Simulation summary

compound  symmetry  system  method  remark  volume [Å³ per atom]  experiment
WTiO4 (tungsten titanium oxide)  I41md, no. 109  +2.4% biaxial strain parallel to (001)  GGA-PBEsol  -  11  -
C10H10Cl4N2Pt  C2/m  at 3 GPa  r²SCAN+D3(BJ)  -  10  C10H10Cl4N2Pt (C2/m) at ambient pressure: volume = 11.74 Å³/atom (173 K, diffraction)
magnesium methanide  Fm-3m, no. 225  -2% strain applied along the [111] axis  HSE06 hybrid DFT  -  13  -
Fe5Pt3 intermetallic  I-4m2, no. 119  -  GGA-PBEsol  -  13  -
Pb2MgReO6  Fm-3m  -  GGA-PBEsol  -  12  -
Cd4SSe3  Amm2  -  PET-OMat-S (machine-learned potential)  -  29  -
Cu2GaAlS2Se2  C2, no. 5  -  r2SCAN meta-GGA  -  20  -
AlGaS2Te  Pmm2, no. 25  -  r2SCAN meta-GGA  -  26  -
Ta8NiC4S8  R-3m, no. 166  -0.5% biaxial strain parallel to (0001)  GGA-PBEsol  -  15  -
TiNb5NiPt  Pmm2  -1.5% biaxial strain in the (100) plane  MACE-MPA-0 (machine-learned potential)  -  16  -
Ru2Al3 intermetallic  I4/mmm, no. 139  -0.75% strain applied along the [100] axis  r²SCAN-L  -  14  -
Cu6Hf2TiAs6 (copper hafnium titanium arsenide)  P-31m, no. 162  -  PET-MAD-S 1.6 (machine-learned potential)  -  17  -
NbAl4 intermetallic  I4/m, no. 87  -  DFT-LDA  -  16  -
Ta3Pd intermetallic  Cmmm, no. 65  external pressure of 4 GPa  EAM (force field)  doubtful: it relaxed to a cell whose proportions differ from the given one's by over 8%  17  -
Cr4BC  I422, no. 97  +1.6% biaxial strain parallel to (001)  GGA-PBEsol  -  9  -
Bi2OS2  P4/nmm, no. 129  -2.25% biaxial strain parallel to (001)  HSE06+D3  -  21  -
TiNiCu4Al2  Pmmm  +1% biaxial strain in the (010) plane  r2SCAN meta-GGA  -  13  -
Ti2Co4CuAg intermetallic  P4/mmm, no. 123  external pressure of 10 GPa  GGA-PBEsol  -  11  -
HfSnS4 (hafnium tin sulfide)  C2/m, no. 12  -  r²SCAN+D3(BJ)  -  23  -
lead monosulfide  Cmcm, no. 63  -  r²SCAN+rVV10  -  26  PbS (Fm-3m): volume = 26.06 Å³/atom (250 K, diffraction)
wurtsalt ZnZrN2  -  -  r2SCAN meta-GGA  -  12  -
HgAlInS2Te2  C2, no. 5  -  r2SCAN meta-GGA  -  30  -
NaCuSe (sodium copper selenide)  P63/mmc, no. 194  -  BEEF-vdW  -  21  NaCuSe (P4/nmm): volume = 19.11 Å³/atom (diffraction)
CuS  C2/m  -  GGA-PBEsol  -  15  CuS (P63/mmc): volume = 16.96 Å³/atom (295 K, diffraction)
NiTi  P31m  -  PET-OMat-S (machine-learned potential)  -  14  NiTi (P21/m): volume = 13.73 Å³/atom (diffraction)
RuOCl2  Immm, no. 71  external pressure of 6 GPa  rVV10  -  17  -
La2Zn3In5 intermetallic  C2, no. 5  -  GGA-PBEsol  -  23  -
SiP2O6F2  P-3, no. 147  -0.75% biaxial strain parallel to (0001)  HSE06+D3  -  12  -
Hf3PtSe8 (hafnium platinum selenide)  P1, no. 1  -1% biaxial strain parallel to (001)  r²SCAN+D3(BJ)  -  24  -
V5Ir intermetallic  Cmmm, no. 65  -  r2SCAN meta-GGA  -  13  -
γ-dinickel orthosilicate  -  +1% biaxial strain parallel to (001)  MACE-MPA-0 (machine-learned potential)  -  10  unstrained Ni2SiO4 (Fd-3m): volume = 9.30 Å³/atom (296 K, diffraction)
AgNi2IO6  R3  -1% biaxial strain in the (0001) plane  r2SCAN meta-GGA  not the ground state  11  -